Ta2As3 [C2/m]
functional: SevenNet-l3i5 (machine-learned potential)
volume: 19.1 Å³ per atom

Ti3Ag [Pm-3m]
functional: PBEsol
density of states at the Fermi level: 2.206 states/eV per atom
mean Fermi velocity: 1.521 10⁵ m/s

WSn2 [P6222]
functional: LDA (VWN)
calculated band gap: 0.00 eV

SnCdO3 [R32], +2.25% uniaxial strain along [1-100]
functional: PET-MAD-S 1.6+D3(BJ) (machine-learned potential)
energy relative to the unstrained cell: 2.693 meV/atom
uniaxial stress, positive in tension: 3.000 GPa

PbSbVO5 [P-1]
functional: PBE+U
lattice constant a: 6.142 Å
lattice constant b: 7.230 Å
lattice constant c: 7.239 Å

NbZrBaNaO6 [F-43m]
functional: HSE06
calculated smallest direct gap: 3.813 eV

Ti6PtPd [P4/mmm]
functional: PBE
volume: 16.2 Å³ per atom

ZrAl2MgO6 [R32]
functional: PBEsol
hole mass (harmonic mean over directions): 0.860 m_e

anti-CdI2-type Ti2O
functional: rev-vdW-DF2
density of states within about 0.2 eV of the Fermi level: 0.366 states/eV per atom

La2CH2 [I-4m2]
functional: PET-OMat-S (machine-learned potential)
energy of formation: -0.18 eV per atom

CrOCl, sheet, +2.4% biaxial strain in its plane
functional: RPBE+U
ionization potential: 7.30 eV

YRh3C [Pm-3m], +3% uniaxial strain along [111]
functional: LDA
lowest optical phonon at the zone centre (negative if imaginary): 81.82 cm⁻¹

GeSi7 [Pmm2], at 4 GPa
functional: LDA
remark: without LO-TO splitting
top optical phonon: 533 cm⁻¹

GePb9 [R3m]
functional: MACE-MPA-0 (machine-learned potential)
elastic constant C44: 4.26 GPa

Tc [Im-3m]
functional: MACE-MPA-0 (machine-learned potential)
energy relative to the fcc structure: 190.9 meV/atom

Au3NiFe2 [Fd-3m]
functional: PBE
volume: 14.9 Å³ per atom

Ag2Se [Fm-3m]
functional: r2SCAN
volume: 21.8 Å³ per atom
measured: Ag2Se (P212121): volume = 19.86 Å³/atom (290 K, diffraction)

D022 Al3Ti
functional: LDA
density of states within about 0.2 eV of the Fermi level: 0.429 states/eV per atom
mean Fermi velocity: 4.617 10⁵ m/s

ordered Mg0.5Cd0.5Al2O4 [F-43m]
functional: HSE06@PBE
calculated smallest direct gap: 5.291 eV

wurtzite GaSb [P63mc], -1.5% uniaxial strain along [0001]
functional: MACE-MPA-0+D3(BJ) (machine-learned potential)
energy relative to the unstrained cell: 2.148 meV/atom
uniaxial stress, positive in tension: -1.622 GPa

InB2N3 [Cmcm]
functional: rev-vdW-DF2
hole mass (harmonic mean over directions): 0.552 m_e

PX-phase TiPbO3, +1.5% biaxial strain in the (001) plane
functional: PBEsol
calculated smallest direct gap: 2.193 eV

ordered Hf0.5Ti0.5N [P-6m2], -3% biaxial strain in the (11-20) plane, other dimensions held
functional: PBE
remark: doubtful
mean Fermi velocity: 4.549 10⁵ m/s

ordered Cd0.5Hg0.5Te [R3m]
functional: PET-OMat-S (machine-learned potential)
shear modulus (Hill average): 13.48 GPa
Young's modulus (Hill average): 35.62 GPa
elastic constant C11: 55.79 GPa
elastic constant C12: 24.33 GPa
elastic constant C13: 20.16 GPa
elastic constant C33: 58.36 GPa